Simulation summary

We ran r²SCAN on RuCuAl4 in P4/mmm (remark: doubtful: it includes the strain energy of another functional's geometry) and found that its formation energy per atom is -0.3 eV/atom.

When RuCoSn2 in P2_1 is calculated with PBE (remark: doubtful), the density of states N(E) averaged over approximately E_F ± 0.2 eV is 0.514 states/eV per atom and the spin polarisation in the vicinity of the Fermi level is -48.51 %.

We ran PBEsol on Pb3Ge3WO12 in R3 (+1% biaxial strain in the (0001) plane) and found that its cell parameter a is 11.52 Å, its cell parameter along the c axis is 8.580 Å, its ρ is 6.139 g/cm3, its avg. NN distance r_NN is 1.859 Å, its shortest Pb–neighbor distance in the first coordination shell is 2.374 Å and its longest Pb–neighbour distance in the first coordination sphere is 2.437 Å.

When MoSi2 in P6/mmm is calculated with revPBE, the average volume per atom is 14 A^3/atom. Experimentally, MoSi2 (I4/mmm) has a volume of 13.42 Å³/atom (diffraction).

We ran PBE on Pb5C3Ge2 in P3m1 and found that its ρ is 8.419 g/cm3, its avg. NN distance r_NN is 2.491 Å, its cell parameter a is 3.762 Å, its cell parameter along the c axis is 19.59 Å and its avg. 1NN shell distance (Pb site) is 2.851 Å.

When K2PtSeS in Pmmm (-1.6% biaxial strain in the (001) plane) is calculated with LDA, the strain-induced change in total energy is 4.676 meV atom⁻¹ and the average in-plane normal stress (+ tensile, − compressive) is -1.944 GPa.

When Ge2Sb2Se2Te3 in Cm is calculated with SevenNet-l3i5 (machine-learned potential), the average volume per atom is 30 A^3/atom.

When TiPtTe4 in P2/m (at 2 GPa) is calculated with PBE, the net magnetic moment μ is 0.0 μ_B/atom.

When Ti2Ga in P6_3/mmc (at 5 GPa) is calculated with LDA, the cell parameter a is 4.385 Å, the cell parameter along the c axis is 5.242 Å, the ρ is 6.295 g/cm3, the avg. NN distance r_NN is 2.561 Å, the shortest Ga–neighbor distance in the first coordination shell is 2.532 Å and the longest Ga–neighbour distance in the first coordination sphere is 2.851 Å. Measurements on Ti2Ga (NiAs type, P63/mmc) at ambient pressure find a = 4.51 Å.

We ran SevenNet-0 (machine-learned potential) on Cs2GeI6 in Fm-3m (-3.6% uniaxial strain along [110], other dimensions held) and found that its strain-induced change in total energy is 2.426 meV atom⁻¹ and its applied uniaxial stress (σ > 0 for tension) is -0.524 GPa.

We ran MACE-MPA-0 (machine-learned potential) on MnFe2CoPt8 in Pmm2 and found that its incompressibility is 236 GPa.

When hexagonal BN (+1% biaxial strain in the (0001) plane) is calculated with rev-vdW-DF2, the electron effective mass m* is 0.52 m₀.

When YZnIn in Imma (-3% uniaxial strain along [010]) is calculated with PBE, the cell parameter a is 5.638 Å, the b-axis length is 5.784 Å, the cell parameter along the c axis is 8.122 Å, the ρ is 6.749 g/cm3, the avg. NN distance r_NN is 3.002 Å and the shortest In–neighbor distance in the first coordination shell is 2.864 Å.

When PtSn4 in Ccce (-2% biaxial strain in the (001) plane) is calculated with revPBE, the density of states N(E) averaged over approximately E_F ± 0.2 eV is 0.315 states/eV per atom, the strain-induced change in total energy is 6.571 meV atom⁻¹ and the average in-plane normal stress (+ tensile, − compressive) is -2.281 GPa.

We ran PBEsol on ordered Zr0.25Ti0.75Si0.75Ge0.25 in Pm (+1.5% biaxial strain in the (010) plane) and found that its cell parameter a is 5.154 Å, its b-axis length is 3.643 Å, its cell parameter along the c axis is 6.739 Å, its ρ is 5.141 g/cm3, its avg. NN distance r_NN is 2.531 Å and its shortest Si–neighbor distance in the first coordination shell is 2.406 Å.

When CaGeCl4 in P4/nmm is calculated with HSE06, the calculated minimum vertical band gap is 4.313 eV.

When AgAlS2 in P3m1 (+2% uniaxial strain along [1-100], other dimensions held) is calculated with PET-MAD-S 1.6 (machine-learned potential), the strain-induced change in total energy is 2.776 meV atom⁻¹ and the applied uniaxial stress (σ > 0 for tension) is 2.284 GPa.

When ordered Ni3Ga0.5Al0.5 in P4/mmm is calculated with AM05 (remark: doubtful: the average over energy may be far from the value at the Fermi level itself, and can even change the other way), the density of states N(E) averaged over approximately E_F ± 0.2 eV is 1.021 states/eV per atom.

We ran PBEsol on KAlMo2O8 in P-3m1 (at 3 GPa) and found that its lowest zone-center optical phonon frequency (negative if imaginary) is -49.68 cm-1, its average high-frequency dielectric constant is 3.258, its zero-frequency electronic refractive index (directional average) is 1.805 and its n_e − n_o is -0.045.

We ran r²SCAN on ordered VWSn0.25Si0.75 in P-43m and found that its net magnetic moment μ is 0.4 μ_B/atom.

We ran PBE on ordered LiTa0.5Nb0.5O3 in R-3 (+3.6% biaxial strain in the (0001) plane) and found that its average volume per atom is 11 A^3/atom.

We ran PBEsol on RuPtAg2Al8 in C2 (remark: doubtful: it includes the strain energy of another functional's geometry) and found that its formation energy per atom is -0.2 eV/atom.

We ran PBE on Si4Ge3C in P-43m (+2% biaxial strain in the (111) plane) (remark: doubtful) and found that its density of states N(E) averaged over approximately E_F ± 0.2 eV is 0.057 states/eV per atom.

When NaTl-type LiAl is calculated with MACE-MPA-0 (machine-learned potential) (remark: without LO-TO splitting), the highest Γ-point phonon frequency is 353 cm-1.

When Ta7TiC8 in Pmmm (-0.8% biaxial strain in the (001) plane) is calculated with PBE, the density of states N(E) averaged over approximately E_F ± 0.4 eV is 0.307 states/eV per atom, the strain-induced change in total energy is 3.287 meV atom⁻¹ and the average in-plane normal stress (+ tensile, − compressive) is -5.684 GPa.

We ran r²SCAN on Ti3MoN2 in C222_1 (remark: doubtful: it includes the strain energy of another functional's geometry) and found that its formation energy per atom is -1.2 eV/atom.

When VWS3Se in P3m1 (on the lattice of NbWS3Se) is calculated with rev-vdW-DF2, the density of states N(E) averaged over approximately E_F ± 0.2 eV is 0.359 states/eV per atom, the spin polarisation in the vicinity of the Fermi level is -52.05 % and the largest local spin magnetic moment μ_spin is 0.718 μ_B.

We ran optB88-vdW on KNaSeO4 in P-3m1 (remark: doubtful: it includes the strain energy of another functional's geometry) and found that its formation energy per atom is -1.5 eV/atom.

When 1T-TiSe2 (at 4.5 GPa) is calculated with optB88-vdW, the average volume per atom is 21 A^3/atom. Experiment gives TiSe2 (P-3m1) at ambient pressure a volume of 21.60 Å³/atom (diffraction).

When SiSe2 in Ibam is calculated with LDA (remark: doubtful: it relaxed to a cell whose proportions differ from the given one's by over 8%), the formation energy per atom is -0.4 eV/atom. In the lab, it shows a formation enthalpy of -180 kJ/mol (298 K, thermochemical tables).

When NaLuO2 in I4_1/amd (+0.75% biaxial strain in the (001) plane) is calculated with PBE, the strain along the (001) plane normal is -0.722 %.

We ran PBE on ordered Ba0.5Sr0.5TiO3 in Cm (-3% biaxial strain in the (001) plane) and found that its cell parameter a is 5.510 Å, its b-axis length is 5.489 Å, its cell parameter along the c axis is 8.564 Å, its ρ is 5.343 g/cm3, its avg. NN distance r_NN is 2.050 Å and its shortest Sr–neighbor distance in the first coordination shell is 2.644 Å.